Q: What does DFT-r2SCAN give for Al$_4$PaTh$_3$ [Pm, #6] (remark: the magnetic order is undecided)?
A: The largest atomic moment is 0.50 μB, the magnetisation is 0.00 T, the size of the spin polarisation at Fermi level is 0.0 % and the lead of parallel spins over the best other order is -2.3 meV per magnetic atom.

Measurements on VSi2 (P6222) find a bulk modulus of 167.2 GPa (single crystal, Hill average of measured single-crystal elastic constants).
Q: What does DFT-PBE give for C40 vanadium disilicide?
A: The bulk modulus is 175 GPa.

Task: estimate the DFT-r2SCAN result for TiNb [Pm-3m].
Answer: formation energy 0.09 eV/atom

Task: estimate the DFT-r2SCAN result for Eu2YTaO6 [R-3].
Answer: formation energy -3.43 eV/atom

Q: What does r2SCAN+U give for Rb4NaCr3F12 [I41md]?
A: The largest altermagnetic splitting is 0.26 eV, the mean altermagnetic splitting is 0.082 eV and the lead of the best altermagnetic order over the best other is 2.3 meV per magnetic atom.

Task: estimate the DFT-r2SCAN result for Au$_5$Ag$_3$S$_4$ [P-1, #2].
Answer: electronic permittivity by r2SCAN 8.96

Q: What does DFT-PBE give for Bi$_2$InNaCs$_2$ [Ibam, #72]?
A: The formation energy is -0.42 eV/atom.

Task: estimate the DFT-PBE result for CuBaP [P6$_3$/mmc, #194].
Answer: formation energy -0.78 eV/atom

Q: What does HSEsol give for MgCd2WO6 [C2/m]?
A: The net magnetic moment is 0.00 μB/atom.

Q: What does DFT-PBE give for SnPt$_2$Tm [P6$_3$/mmc, #194]?
A: The formation energy is -1.00 eV/atom.

Q: What does r2SCAN0 give for CaLiCl$_3$ [R3c, #161]?
A: The computed band gap is 8.35 eV.

Task: estimate the r2SCAN+U result for MnCrO2(OH)2 [P21/c].
Answer: formation energy -1.78 eV/atom

Q: What does r2SCAN+rVV10 give for ZnCdK$_4$S$_4$ [I222, #23]?
A: The density is 2.84 g/cm³, the energy above competing phases is 6 meV/atom and the cohesive energy is 3.12 eV/atom.

Measurements on SrCO3 (Pnma) find a volume of 12.95 Å³/atom (diffraction).
Task: estimate the DFT-r2SCAN result for strontianite (strontium carbonate).
Answer: volume 12.9 Å³/atom

Q: What does rev-vdW-DF2 give for Na2PdS2 [Cmc21]?
A: The density is 3.61 g/cm³ and the energy above competing phases is -23 meV/atom.

Task: estimate the HSEsol result for AuSrF [P4/nmm, #129].
Answer: formation energy -2.27 eV/atom

Q: What does PBEsol+U+V (U and V by linear response) give for Al3CrO6 [R3] (element: Cr)?
A: The largest moment of an atom by PBEsol+U+V is 2.47 μB.

Q: What does r2SCAN+rVV10 give for KOH·2H$_2$O [P4$_2$mc, #105]?
A: The net magnetic moment is 0.00 μB/atom.

Task: estimate the r2SCAN+rVV10 result for Tl2PdI2Br4 [I4/mmm].
Answer: density 6.31 g/cm³, energy above competing phases 26 meV/atom and cohesive energy 2.56 eV/atom

Task: estimate the r2SCAN+U result for NaCuMn2F8 [P-1].
Answer: density 3.83 g/cm³ and energy above competing phases 5 meV/atom

Q: What does DD-RSH-CAM with spin-orbit coupling give for Tl2InBr3 [Cmcm]?
A: The computed band gap is 2.42 eV.

Q: What does DFT-r2SCAN give for AuCuGd$_2$Ge$_2$ [Pmc2$_1$, #26]?
A: The largest atomic moment is 7.07 μB, the magnetisation is 0.00 T, the size of the spin polarisation at Fermi level is 30 % and the lead of parallel spins over the best other order is -3 meV per magnetic atom.

Experiment gives ZnPdF6 (R-3) a volume of 12.10 Å³/atom (diffraction).
Q: What does RPBE give for ZnPdF6 [R-3] (compare: mixture)?
A: The volume in RPBE is 14.07 Å³ per atom and the formation energy in RPBE is -1.587 eV per atom.

Task: estimate the DFT-r2SCAN result for SnRh$_4$As$_3$ [Imm2, #44].
Answer: net magnetic moment 0.00 μB/atom